{"compound": "tetragonal AlCoCuNi", "space_group": "No. 99", "method": "PBEsol", "volume [Å³/atom]": 11.4}
{"compound": "orthorhombic Ca2CdGe", "space_group": "No. 69", "method": "PBE", "density of states within about 0.2 eV of the Fermi level [states/eV per atom]": 0.346}
{"compound": "orthorhombic BaO6PbSn2", "space_group": "No. 38", "method": "PBEsol", "lattice constant a [Å]": 8.199, "lattice constant b [Å]": 5.798, "lattice constant c [Å]": 5.835, "density [g/cm³]": 8.117, "mean distance to the nearest neighbour [Å]": 2.160, "shortest distance from O to its first shell of neighbours [Å]": 2.038}
{"compound": "isoferroplatinum (FePt3)", "method": "PBE", "remark": "not the ground state", "elastic constant C44 [GPa]": 105.5, "largest spin moment on one atom [μB]": 3.215, "observed": "ordered moment 3.3 μB (Cu3Au type, for Fe, 0 K, saturation moment)"}
{"compound": "cubic CoCuPt", "space_group": "No. 216", "method": "r2SCAN+rVV10", "calculated band gap [eV]": 0.00}
{"compound": "tetragonal Al2AsP", "space_group": "No. 115", "method": "SevenNet-0+D3(BJ) (machine-learned potential)", "elastic constant C44 [GPa]": 41.06, "Poisson's ratio (Hill average)": 0.335, "Vickers hardness (empirical estimate) [GPa]": 4.879, "longitudinal speed of sound in a polycrystal [km/s]": 6.498, "transverse speed of sound in a polycrystal [km/s]": 3.234, "elastic Debye temperature [K]": 388.6}
{"compound": "hexagonal PbRuTi", "space_group": "No. 189", "system": "2 GPa", "method": "PET-OMat-S (machine-learned potential)", "volume [Å³/atom]": 18.6}
{"compound": "NaNbO3", "space_group": "R3m", "method": "GW (G₀W₀@PBE)", "calculated band gap [eV]": 3.86, "observed": "NaNbO3 (orthorhombic perovskite, Pbcm): band gap 3.45 eV"}
{"compound": "MoS2", "system": "free-standing 2D crystal, uniaxially strained by +0.5% along a shortest lattice vector", "method": "MACE-MPA-0 (machine-learned potential)", "energy relative to the unstrained cell [meV/atom]": 0.335, "uniaxial stress, positive in tension [N/m]": 0.717}
{"compound": "trigonal C5PbSi5Sn", "space_group": "No. 156", "system": "+0.8% (0001) biaxial strain", "method": "LDA", "density of states within about 0.4 eV of the Fermi level [states/eV per atom]": 0.138}
{"compound": "anti-CdCl2-type Cs2O", "space_group": "No. 166", "method": "r2SCAN+D3(BJ)", "volume [Å³/atom]": 32.7, "observed": "volume 33.10 Å³/atom (diffraction)"}
{"compound": "hcp Hf", "space_group": "P63/mmc", "method": "MACE-MPA-0 (machine-learned potential)", "remark": "without LO-TO splitting", "highest zone-center phonon frequency [cm-1]": 69}
{"compound": "orthorhombic HfNTi", "space_group": "No. 65", "system": "[100] axis strained uniaxially by -1.5%", "method": "SCAN", "density of states within about 0.2 eV of the Fermi level [states/eV per atom]": 0.437}
{"compound": "HfZr2TiO8", "space_group": "Cm", "system": "at 4 GPa", "method": "PBE", "longest distance from Hf to its first shell of neighbours [Å]": 2.118, "change in volume [%]": -2.203}
{"compound": "orthorhombic GeO4Si", "space_group": "No. 69", "system": "12 GPa", "method": "PBE", "longest distance from O to its first shell of neighbours [Å]": 1.712, "change in volume [%]": -9.430}
{"compound": "Y2ZrO5", "space_group": "Cmcm", "method": "MACE-MPA-0 (machine-learned potential)", "shear modulus (Hill average) [GPa]": 44.97, "Young's modulus (Hill average) [GPa]": 121.7, "Poisson's ratio (Hill average)": 0.353, "longitudinal speed of sound in a polycrystal [km/s]": 6.634, "transverse speed of sound in a polycrystal [km/s]": 3.162, "elastic Debye temperature [K]": 419.2}